First-principles data

HSE12 gives orthorhombic LaAlO3 (Imma) a calculated energy gap of 5.7 eV. Experiment gives LaAlO3 (R-3c) a band gap of 5.6 eV (single crystal, optical measurement).
HSE gives tetragonal Rb2LaReN4 (I-4) (at the lattice parameters of K2LaReN4) (remark: doubtful: it relaxed to a cell whose proportions differ from the given one's by over 8%) a calculated energy gap of 3.1 eV.
vdW-DF3-opt1 predicts that Ti4RuFe3 (I4/mmm) (-2.25% biaxial strain in the (001) plane) has a calculated energy gap of 0.0 eV.
GW (G0W0 from HSE06) predicts that hexagonal GaPO4 (P6222) has a calculated energy gap of 8.5 eV. Experiment gives GaPO4 (P3121) a band gap of 7.1 eV.
r2SCAN0 gives CuAgCdGeSe2Te2 (P1) (+2% uniaxial strain along [010]) a calculated energy gap of 1.4 eV.
rVV10 predicts that orthorhombic TaTiCo3Al3 (Pmm2) has a calculated energy gap of 0.0 eV.
HSE gives orthorhombic ZnSnP14 (Pnma) (+1.5% uniaxial strain parallel to [010]) a calculated energy gap of 1.9 eV. As measured, unstrained ZnSnP14 (Pnma) has a band gap of 1.6 eV.
LDA gives W2MoSe4Te2 (P3m1) (+1.5% biaxial strain in the (0001) plane, other dimensions held) a calculated energy gap of 0.8 eV.
optB86b-vdW gives rhombohedral Mn2S3 (R-3c) (-1.5% (0001) biaxial strain) a calculated energy gap of 0.0 eV.
GW (G0W0 from r2SCAN) gives a freestanding sheet of Al2Si2P3Br3 a calculated energy gap of 4.2 eV.
rev-vdW-DF2 gives MgAt2 (P-3m1) a calculated energy gap of 2.2 eV.
HSE predicts that Pb2CoTeO6 (R-3) has a calculated energy gap of 3.5 eV.
GGA-PBEsol predicts that hexagonal VB2 (-2.4% (0001) biaxial strain) has a calculated energy gap of 0.0 eV. Experimentally, unstrained VB2 (P6/mmm) has a band gap of 0 eV (a metal, no gap).
WC predicts that tetragonal CoPt2Ni (P4/mmm) has a calculated energy gap of 0.0 eV.
r2SCAN+D3(BJ) gives triclinic C3F6 (P-1) (at 1 GPa) a calculated energy gap of 5.4 eV.
HSE12s+SOC predicts that hexagonal Zr5Ta (P-62m) has a calculated energy gap of 0.0 eV.
r2SCAN+rVV10 predicts that monoclinic NbSnSe4 (C2/m) has a calculated energy gap of 0.0 eV.
WC predicts that orthorhombic Ni4VSi3 (Cmm2) has a calculated energy gap of 0.0 eV.
r²SCAN gives Mg6SnSiNF (F-43m) (-2.4% uniaxial strain along [111], other dimensions held) a calculated energy gap of 0.0 eV.
HISS gives monoclinic CuOF (C2/m) (at the lattice parameters of AgOF) a calculated energy gap of 0.3 eV.
HSE predicts that beta-Ga2Se3 (Cc) ([100], [010] shear strain component = +5.4%) has a calculated energy gap of 2.1 eV. As measured, unstrained Ga2Se3 (β, Cc) has a band gap of 1.96 eV (300 K, indirect, electroabsorption).
BLYP predicts that FeCo2PtNi4 (Pmmm) has a calculated energy gap of 0.0 eV.
HSE gives CdGa2Te4 (P-42m) a calculated energy gap of 1.4 eV.
HLE17 predicts that Ba3ZnP2O (P4/mmm) (at 4.5 GPa) has a calculated energy gap of 1.2 eV.